| crystal | symmetry | system | theory | remark | result | experimental value |
|---|---|---|---|---|---|---|
| Hg3CrO6 | P-1 | - | r²SCAN+rVV10 | - | density 8.55 g/cm³; energy above competing phases -36 meV/atom; cohesive energy 3.33 eV/atom | - |
| W3Ni3C | Fd-3m | compare: mixture | RPBE | - | volume in RPBE 12.35 Å³ per atom; formation energy in RPBE -0.019 eV per atom | - |
| TiTaVO6 | P42nm | - | PBE | - | formation energy -2.73 eV/atom | - |
| ZnOsCoV | P4/nmm | - | r2SCAN | - | net magnetic moment 0.00 μB/atom | - |
| BeCu$_2$SiSe$_4$ | Pc | - | r2SCAN | - | net magnetic moment 0.00 μB/atom | - |
| Ga$_3$ZnNiGd | Cmcm | - | a learned potential, quasi-harmonic to first order, on a structure that the potential relaxed and DFT didn't | - | thermal expansion along c at 300 K by a learned potential 15.8 10⁻⁶/K | - |
| Cs2FeO4 | P-3m1 | - | r²SCAN+rVV10 | - | density 4.36 g/cm³; energy above competing phases -108 meV/atom; cohesive energy 4.14 eV/atom | - |
| TlPd$_6$Ta | P$\bar{6}$m2 | - | PBE | - | net magnetic moment 0.00 μB/atom | - |
| MgPd4Be3 | P4/mmm | - | r2SCAN | - | volume 12.2 Å³/atom | - |
| K2ReI6 | P21/c | - | r2SCAN | - | largest atomic moment 2.15 μB; magnetisation 0.00 T; lead of parallel spins over the best other order -10 meV per magnetic atom | - |
| CaSb2O4 | I4/mmm | - | r²SCAN+rVV10 | - | density 5.43 g/cm³; energy above competing phases 51 meV/atom; cohesive energy 4.77 eV/atom | - |
| Zr$_2$Ba$_3$S$_7$ | Cmcm | - | r²SCAN+rVV10 | - | volume 26.6 Å³/atom | Zr2Ba3S7 (I4/mmm): volume = 26.55 Å³/atom (295 K, diffraction) |
| Al$_6$Ga$_2$Fe$_4$Gd | Immm | - | r2SCAN | - | volume 14.7 Å³/atom | - |
| UO$_2$ | Immm | - | r2SCAN | - | largest atomic moment 1.66 μB; magnetisation 0.00 T; lead of parallel spins over the best other order -7.9 meV per magnetic atom | UO2 (Fm-3m): ordered moment = 1.8 μB (for U, neutron diffraction) |
| TaWB2O8 | I-4m2 | - | r2SCAN | - | volume 8.9 Å³/atom | - |
| MgEuSrH$_6$ | P3m1 | - | r²SCAN+U, with Eu²⁺ and U = 5 eV | - | position of the lowest empty 4f level by r2SCAN+U 9.7 eV; position of the highest filled 4f level by r2SCAN+U -0.6 eV | - |
| OsSc$_2$B | R$\bar{3}$m | - | r2SCAN | - | formation energy 0.03 eV/atom | - |
| ReAgO$_4$ | I4$_1$/a | - | r2SCAN | - | density 7.13 g/cm³; energy above competing phases -147 meV/atom; cohesive energy 5.04 eV/atom | density = 6.933 g/cm³ |
| Ca$_2$NF | I4$_1$/amd | compare: mixture | PBEsol | - | band gap in PBEsol 1.76 eV | - |
| ErKTe$_2$ | R$\bar{3}$m | - | r2SCAN | 4f moments left out | net magnetic moment 0.00 μB/atom | - |
| Lu$_2$TaO$_8$As | I$\bar{4}$m2 | - | HSE06 | - | calculated least direct gap 5.91 eV | - |
| AlSrSiH | P3m1 | - | r²SCANh | - | calculated band gap 1.29 eV | band gap = 0.63 eV (powder, optical absorption) |
| rock-salt TlBr | Fm-3m | - | vdW-DF-cx | - | volume 35.8 Å³/atom | TlBr (Pm-3m): volume = 31.52 Å³/atom (diffraction) |
| Fe$_4$PrP$_{12}$ | Im$\bar{3}$ | - | PBE | 4f moments left out | net magnetic moment 0.00 μB/atom | - |